First-principles data

GeSiO4 (space group P2/c) (+1% biaxial strain in the (001) plane) was studied in PBE, where its energy difference ΔE with respect to the unstrained lattice equals 2.300 meV per atom and its average of the two in-plane principal stresses (tension taken as positive) equals 4.592 GPa.

trigonal elemental selenium (space group P3₂21) (-0.5% (0001) biaxial strain) was studied in r²SCAN+D3(BJ), where its computed minimum direct energy gap equals 1.230 eV. In experiments on unstrained Se (P3221), the smallest direct gap is 1.95 eV (at an unstated temperature).

ZrTiPd₂Si₄ (space group Pm) was studied in SCAN (remark: doubtful: it includes the strain energy of another functional's geometry), where its formation energy equals -0.54 eV per atom.

Ru2Co2PtAl5 (space group P4mm) (-2.4% uniaxial strain along [001]) was studied in PBE, where its volume per atom equals 12.9 A^3/atom.

Within LDA, ordered MgS₀.₂Te₀.₈ (space group R3m) is found to have a volume per atom of 30.6 A^3/atom.

Within LDA, TeBr₂ (tellurium(II) bromide) (space group P4₂/mnm) (under 2 GPa) is found to have a hole effective mass (harmonic mean over directions) of 0.337 m0.

NbTiC₂ (space group P4/mmm) was studied in PET-MAD-S 1.6 (machine-learned potential), where its formation energy equals -0.90 eV per atom.

ordered Mg₀.₅Zn₀.₅O (space group P4/mmm) was studied in PBEsol, where its volume per atom equals 9.5 A^3/atom.